compound	symmetry	case	measured	functional	remark	result
Ag<sub>3</sub>Cu<sub>4</sub>(010)	Cm, #8	6.9 Å thick film	-	r2SCAN+D3(BJ)-ATM+SOC	doubtful: it includes the strain energy of another functional's geometry	surface energy 1.55 J/m²
SrY2Te4	Cmcm	Bi substituting for Te (next to 4 Y), 1 in 16	-	HSE06 hybrid DFT	doubtful: a hybrid seldom loses a moment, so this one has probably kept a false state from its start	calculated widest gap near the Fermi level 0.476 eV; calculated gap between filled and empty levels 0.000 eV; net spin moment of the cell 0.000 μB; largest spin moment on one atom 0.000 μB
alpha-PbO<sub>2</sub>	-	substitutional H on the O site, 1 out of 16	-	r2SCAN meta-GGA	-	lattice constant a 5.070 Å; lattice constant b 5.991 Å; lattice constant c 5.502 Å; mean distance from the doped site to its 3 nearest neighbours 2.296 Å; change in volume per atom 1.620 %
MnCo<sub>5</sub>Al<sub>4</sub>	P4/mmm, #123	neutral vacancy on the Co sublattice (site 1 of 3), 40-site supercell	-	r2SCAN meta-GGA	doubtful	spin polarisation near the Fermi level 22.36 %; net spin moment of the cell 20 μB
MgIn<sub>2</sub>GeO<sub>6</sub>	R3, #146	-	-	GW (G0W0@r2SCAN)	-	calculated widest gap near the Fermi level 3.679 eV; calculated gap between filled and empty levels 3.679 eV
Ba<sub>3</sub>Mn<sub>2</sub>WO<sub>9</sub>	P-3m1, #164	-	-	r2SCAN meta-GGA	-	largest spin moment on one atom 3.579 μB
MgScZr	P4/nmm, #129	neutral O interstitial, pure-element reservoirs, 24-atom supercell	-	SevenNet-0 (machine-learned potential)	-	formation energy -4.30 eV
VMoP2	P-3m1	(10-10) surface, 10.9 Å film	-	r2SCAN meta-GGA	-	mean distance to the nearest neighbour 2.357 Å; distance between the film's outermost nuclei 10.16 Å; shortest distance between two atoms 2.276 Å
Sr<sub>2</sub>Pt<sub>4</sub>Ga<sub>3</sub>Bi	C222, #21	neutral vacancy on the Sr sublattice, 30-site supercell	-	MS-PBEl	-	density of states within about 0.4 eV of the Fermi level 0.455 states/eV per atom
PbSnO<sub>3</sub>	C2/m, #12	-	PbSnO3 (Fd-3m): volume 15.39 Å³/atom (diffraction)	r2SCAN meta-GGA	-	volume 15.6 Å³ per atom
HPN<sub>2</sub>	P2<sub>1</sub>2<sub>1</sub>2<sub>1</sub>, #19	neutral vacancy on the N sublattice (2-fold site), 32-site supercell	-	DD-r2SCANH	-	calculated gap between filled and empty levels 3.113 eV; net spin moment of the cell 1 μB; largest spin moment on one atom 0.238 μB
Hf2S3Se	P-3m1	sheet, 2 layers	-	r2SCAN+D3(BJ)	-	calculated smallest direct gap 1.211 eV
LaYInGa	-	(110)-oriented film, ~8 Å thick	-	rev-vdW-DF2	-	density of states within about 0.2 eV of the Fermi level 1.201 states/eV per atom
WCo3Al2	P4/mmm	(101) surface, 10.5 Å film	-	r2SCAN meta-GGA	doubtful	magnetic moment 0.13 μB per atom
ScPd<sub>5</sub>S	P4/mmm, #123	neutral interstitial Sc, 28-site supercell	-	optB88-vdW	-	density of states within about 0.4 eV of the Fermi level 0.399 states/eV per atom
Na5HF4	C2/m	-	-	DFT (PBEsol)	doubtful	hole mass (harmonic mean over directions) 2.937 m_e
ordered Zr<sub>3</sub>Ga<sub>0.5</sub>Al<sub>0.5</sub>	P-6m2, #187	neutral Al on the Ga site, 48-site supercell	-	HSE06 hybrid DFT	-	density of states within about 0.4 eV of the Fermi level 0.686 states/eV per atom
ordered Sn<sub>0.25</sub>Si<sub>0.25</sub>Ge<sub>0.5</sub>	Pmc2<sub>1</sub>, #26	substitutional Sb on the Sn site (site 1 of 2), 1 out of 8	-	DFT (PBEsol)	doubtful	substitution energy 0.46 eV
MnYMg14	#187	neutral yttrium on the magnesium site (Y_Mg) (next to 10 Mg, 1 Mn and 1 Y), 32-atom supercell, elemental reference states	-	DFT (PBEsol)	-	formation energy -0.06 eV
Ga<sub>3</sub>NPSb(100)	Imm2, #44	7.3 Å thick film	-	r2SCAN+D3(BJ)-ATM	-	density of states within about 0.2 eV of the Fermi level 0.125 states/eV per atom
Ag<sub>2</sub>Si<sub>4</sub>BiAs<sub>5</sub>	P1, #1	-	-	DFT (PBEsol)	-	energy of mixing from AgSi2As3 and AgSi2Bi3 in the Cc structure 16.58 meV/atom
Ru2NiCuAl4	Cm	-	-	HSE12s	-	density of states within about 0.4 eV of the Fermi level 0.211 states/eV per atom
Sc<sub>3</sub>Te<sub>4</sub>	Cmmm, #65	neutral vacancy on the Te sublattice (4-fold site), supercell of 28 atoms, under scandium-rich conditions	-	HSE06 hybrid DFT	doubtful: it includes the strain energy of another functional's geometry	formation energy 1.45 eV
VMoS3Se	Cm	-	-	rev-vdW-DF2	-	density of states within about 0.4 eV of the Fermi level 0.364 states/eV per atom; spin polarisation near the Fermi level -18.60 %; largest spin moment on one atom 0.618 μB
Rh<sub>2</sub>ZnSn<sub>4</sub>(10-11)	R-3m, #166	7.4 Å thick film	-	DFT (PBEsol)	-	work function 4.37 eV
Nb2Se3	-	Sb substituting for Nb (site 1 of 2) in a sheet, 1 in 14	-	DFT (PBEsol)	-	work function 5.05 eV
InGeTe<sub>3</sub>	R-3, #148	-	-	HSE06+D3	doubtful	hole mass (harmonic mean over directions) 0.577 m_e
Ga2Al3P3Sb2	Imm2	(100) surface, 8.1 Å film	-	HSE06 hybrid DFT	-	calculated smallest direct gap 1.741 eV
ω-WB<sub>2</sub>	-	substitutional Ga on the B site (site 2 of 3), 1 out of 32	-	vdW-DF3-opt1	-	density of states within about 0.4 eV of the Fermi level 0.285 states/eV per atom
Hf<sub>5</sub>Zn	P4/mmm, #123	neutral interstitial Hf, supercell of 24 atoms, under zinc-rich conditions	-	HSE06 hybrid DFT	doubtful: it includes the strain energy of another functional's geometry	formation energy 5.19 eV
SrPdBi2O6	R3	Te substituting for Bi (site 2 of 2), 1 in 8	-	DSH	doubtful: the cells may differ in a second way, such as a distortion that only some of them made, so their differences needn't come from the stated change	calculated widest gap near the Fermi level 1.600 eV; calculated gap between filled and empty levels 0.000 eV
LaNi2BiAs	P4/nmm	(100) surface, 4.4 Å film	-	HSE06 hybrid DFT	doubtful: the cells may differ in a second way, such as a distortion that only some of them made, so their differences needn't come from the stated change	work function 4.13 eV